Computed values

## Ti3VO6 (No. 146)
r2SCAN+rVV10 results
volume: 10.2 Å³ per atom

## ordered MgS0.2Se0.2Te0.6 (No. 160)
r2SCAN results
density: 3.425 g/cm³
mean distance to the nearest neighbour: 2.625 Å
lattice constant a: 4.377 Å
lattice constant c: 53.93 Å
mean distance from the Mg site to its 4 nearest neighbours: 2.691 Å

## Ba3Lu4O9 (No. 146)
PBEsol results
lowest optical phonon at the zone centre (negative if imaginary): 32.07 cm⁻¹
mean electronic relative permittivity: 4.402
long-wavelength refractive index (mean over directions): 2.098
birefringence (extraordinary less ordinary index): 0.039

## Ir2CuPtAl4 (No. 21)
PET-OMAD-S (machine-learned potential) results
volume: 13.7 Å³ per atom

## ordered Mg0.5Cd0.5Te0.5S0.5 (No. 6), +3.6% shear strain between [001] and [010]
MGGAC results
theoretical smallest direct gap: 2.082 eV

## HfPt5Al4 (P4/mmm)
vdW-DF2 results
density of states within about 0.2 eV of the Fermi level: 0.463 states/eV per atom

## BeZnSeTe (No. 25), +1% uniaxial strain along [001]
GLLB-SC results
theoretical band gap: 2.25 eV

## CaCO3 (No. 44)
LDA results
volume: 11.1 Å³ per atom
observed: CaCO3 (R-3c): volume 12.27 Å³/atom (diffraction)

## Y2GeS (I-42d)
HSE06 results
volume: 31.7 Å³ per atom

## rutile SnO2 (No. 136), +3.6% uniaxial strain along [001]
rigid-ion Morse (force field) results
energy relative to the unstrained cell: 15.94 meV/atom
uniaxial stress, positive in tension: 11.70 GPa

## Ni3Sn (No. 194)
PBEsol results
lowest optical phonon at the zone centre (negative if imaginary): 103.2 cm⁻¹

## NbTiSi (No. 69)
PBEsol results
lowest optical phonon at the zone centre (negative if imaginary): 156.0 cm⁻¹
electron-phonon coupling constant λ: 0.363
electrons' mean free path at 300 K: 4.678 nm

## LiAu2Si (Fm-3m)
PBEsol results
volume: 14.8 Å³ per atom

## Ru4PdSi5 (No. 123)
r2SCAN+SOC results
formation energy: -0.53 eV per atom

## Zn2SnTe4 (No. 82)
WC results
theoretical band gap: 0.15 eV

## Ca3MgO (No. 221)
PET-OMAD-S (machine-learned potential) results
remark: without LO-TO splitting
highest zone-center phonon: 250 cm⁻¹